1. Ag4O3 in I41/amd: DFT (PBEsol) lowest zone-center optical phonon frequency (negative if imaginary) 32.15 cm-1
2. monoclinic Ga₂S₃ in Cc, -1.5% uniaxial strain along [010], other dimensions held: DFT (PBEsol) (remark: without LO-TO splitting) top zone-centre optical mode 396 cm-1; vs measured: unstrained Ga2S3 (Cc): highest zone-centre phonon = 411 cm⁻¹ (powder, infrared spectroscopy)
3. CGe₄Si in P3m1: MACE-MPA-0 (machine-learned potential) bulk modulus B 81 GPa
4. CaAg2 in Imma, -3% biaxial strain in the (010) plane: MACE-MPA-0 (machine-learned potential) average volume per atom 23.1 Å³ per atom; vs measured: unstrained CaAg2 (Imma): volume = 23.05 Å³/atom (diffraction)
5. ordered SrInAlTe₂.₅Se₁.₅ in P1: DFT (PBEsol) E_f -0.89 eV atom⁻¹
6. LaAgSi₂ in Cmcm: DFT (PBEsol) average volume per atom 19.7 Å³ per atom
7. VAlC₂ in P3m1: RPA@r²SCAN E_f 0.08 eV atom⁻¹
8. ordered Ge₀.₆₂₅Si₀.₃₇₅ in R3m: TPSS (remark: doubtful: it includes the strain energy of another functional's geometry) E_f 0.04 eV atom⁻¹
9. CaCdYZn in P4mm: PET-OMat-S (machine-learned potential) average volume per atom 25.6 Å³ per atom
10. GeZr₂S₃Se₃ in P3m1, -1.5% biaxial strain in the (10-10) plane: vdW-DF-cx calculated bandgap 0.00 eV
11. zircon-type BiVO₄, +1.6% biaxial strain in the (001) plane, other dimensions held: DFT (LDA) calculated bandgap 2.62 eV
12. BaNi₃Li₂ in P6/mmm: DFT (r2SCAN) mass per unit volume 5.792 g/cc, nearest-neighbor distance averaged over all atoms 2.600 angstrom, unit-cell edge length a 5.152 angstrom, unit cell dimension c 4.082 angstrom, average distance from the Li site to its 6 nearest neighbors 2.525 angstrom
13. La₂ZnSn in Pmm2: hybrid DFT (HSE06) (remark: without LO-TO splitting) top zone-centre optical mode 155 cm-1
14. ordered Cd₀.₆Hg₀.₄Se₀.₂Te₀.₈ in R3m, -0.8% biaxial strain in the (10-10) plane: DFT (r2SCAN) calculated minimum direct band gap 0.222 eV
15. CaCdZn2Te4 in R3m: DFT (LDA) calculated minimum direct band gap 0.602 eV
16. Ti2Ru3Al in Cmmm: hybrid DFT (HSE06) average volume per atom 13.8 Å³ per atom